ScGaSb2Te6 [R3m]
functional: DFT (LDA)
volume: 29.1 A^3/atom

Mg2SnSiN4 [I-42m], -4.5% uniaxial strain along [100]
functional: DFT-PBEsol
static ε_r: 9.6

α-strontium metasilicate, (100) plane strained biaxially by -0.8%
functional: PET-OMAD-S (machine-learned potential)
volume: 14.6 A^3/atom
measured: unstrained SrSiO3 (C2/c): volume 14.92 Å³/atom (293 K, diffraction)

sulvanite-type Cu3NbTe4
functional: PET-MAD-S 1.6 (machine-learned potential)
formation energy per atom: -0.37 eV per atom

LiCaRuGa3 [R3m]
functional: r2SCAN+SOC
calculated band gap: 0.00 eV

V6AlGe [Amm2]
functional: DFT-PBEsol
density of states within about 0.2 eV of the Fermi energy: 0.778 states/eV per atom
isotropic shear modulus μ (Hill approximation): 79.25 GPa
VRH-averaged elastic modulus E: 208.2 GPa
Voigt-Reuss-Hill Poisson ratio ν_VRH: 0.313
aggregate compressional wave velocity V_P: 6.778 km s⁻¹
transverse wave speed c_T in a polycrystalline solid: 3.534 km s⁻¹

scheelite-type YVO4 [I41/a], -2% biaxial strain in the (100) plane
functional: MACE-MPA-0+D3(BJ) (machine-learned potential)
E_strained − E_unstrained: 6.160 meV per atom
mean in-plane normal stress in the tension-positive convention: -4.025 GPa

Ba2TiMnSe6 [P-3m1]
functional: DFT-PBEsol
remark: not the ground state
density of states within about 0.2 eV of the Fermi energy: 0.333 states/eV per atom
spin polarisation near the Fermi level: -7.36 %
maximum local spin moment: 2.687 Bohr magnetons

H2GaCl5 [P1]
functional: PET-OMAD-S+D3(BJ) (machine-learned potential)
lowest zone-center optical phonon frequency (negative if imaginary): 49.31 1/cm

RbIO3 (rubidium iodate) [Pmn2_1], using the CsIO3 cell parameters
functional: DFT (r2SCAN)
calculated minimum direct band gap: 3.510 eV
measured: unstrained RbIO3 (R3m): band gap 4.0 eV (powder)

BaCu4As2 [Cmmm], under an applied pressure of 15 GPa
functional: PET-OMAD-S (machine-learned potential)
volume: 15.3 A^3/atom
measured: BaCu4As2 (R-3m) at ambient pressure: volume 18.09 Å³/atom (diffraction)

ordered Ge0.5Si0.5C [P-6m2], under an applied pressure of 3 GPa
functional: HSE06+D3(BJ)
calculated band gap: 2.02 eV

Zr3S5Te [P3m1], +3% [11-20] uniaxial strain, lateral dimensions fixed
functional: BEEF-vdW
density of states within about 0.2 eV of the Fermi energy: 0.240 states/eV per atom
E_strained − E_unstrained: 7.024 meV per atom
longitudinal stress in uniaxial tension (+) or compression (−): 2.953 GPa

ordered Sn0.125Si0.875 [P-4m2]
functional: GFN1-xTB (tight binding)
volume: 23.0 A^3/atom

BaSiN2 [I-42d]
functional: WC
lowest zone-center optical phonon frequency (negative if imaginary): 92.20 1/cm

CrCu2Pd [P4/mmm], using the CrPt2Pd cell parameters
functional: DFT-PBEsol
net spin moment: 1.04 μB per atom

Si2Se [Cmcm], under an applied pressure of 2 GPa
functional: rVV10
remark: without LO-TO splitting
highest phonon wavenumber at q = 0 (without LO–TO splitting): 512 1/cm

CaMgTe2 [Cmcm]
functional: DD-RSH-CAM
calculated minimum direct band gap: 2.577 eV

CsIF6 (cesium hexafluoroiodate(V)) [R-3], (10-10) plane strained biaxially by +1%
functional: GW (G0W0@HSE06)
calculated band gap: 7.43 eV

PtZnC4N4 [P42/mcm]
functional: DFT-PBEsol
volume: 19.3 A^3/atom

Si [Pbam]
functional: hybrid DFT (HSE06)
calculated minimum direct band gap: 1.661 eV
measured: Si (diamond, Fd-3m): smallest direct gap 3.4 eV (approximate)

rocksalt lanthanum monoxide [Fm-3m], (001) plane strained biaxially by -3%
functional: CHGNet 0.3.0 (machine-learned potential)
E_strained − E_unstrained: 6.873 meV per atom
mean in-plane normal stress in the tension-positive convention: -2.103 GPa

GeSSe [P-3m1]
functional: OFR2
remark: doubtful: it includes the strain energy of another functional's geometry
formation energy per atom: -0.21 eV per atom

HfVN2 [I41/amd]
functional: DFT-PBEsol
remark: not the ground state
net spin moment: 0.25 μB per atom

YPt2Cu [P4/mmm]
functional: DFT-PBEsol
directionally averaged resistivity–mean free path product: 28.48 10⁻¹⁶ Ω m²
basal-plane ρλ: 31.23 10⁻¹⁶ Ω m²
c-axis resistivity–mean free path product: 24.21 10⁻¹⁶ Ω m²
Voigt-Reuss-Hill Poisson ratio ν_VRH: 0.320
aggregate compressional wave velocity V_P: 4.284 km s⁻¹
transverse wave speed c_T in a polycrystalline solid: 2.202 km s⁻¹

MgY3O [Pmmm]
functional: hybrid DFT (HSE06)
Debye characteristic temperature from elastic data: 338.5 K

GaAl2P3 [P31m]
functional: TPSS
remark: doubtful: it includes the strain energy of another functional's geometry
formation energy per atom: -0.57 eV per atom

ScHfTaO6 [P4_2nm], +1.5% axial strain in the [100] direction
functional: DFT (r2SCAN)
unit-cell parameter c: 9.464 angstrom
crystal density: 7.615 g/cc
⟨d_NN⟩: 2.015 angstrom
shortest Sc nearest-neighbour distance: 2.106 angstrom
longest Sc–X distance (X = first-shell neighbor): 2.125 angstrom
mean transverse normal strain: -0.560 %

V4NiPd [Cmmm], +3% (001) biaxial strain, out-of-plane dimension fixed
functional: DFT (LDA)
density of states within about 0.2 eV of the Fermi energy: 1.152 states/eV per atom

Ba2AlGa3O8 [P1]
functional: DFT-PBEsol
volume: 15.4 A^3/atom

Hf3VN4 [P-6m2]
functional: LDA (VWN)
density of states within about 0.2 eV of the Fermi energy: 0.520 states/eV per atom

Ba3PdO4 [I4/mmm]
functional: r2SCAN+rVV10
volume: 17.8 A^3/atom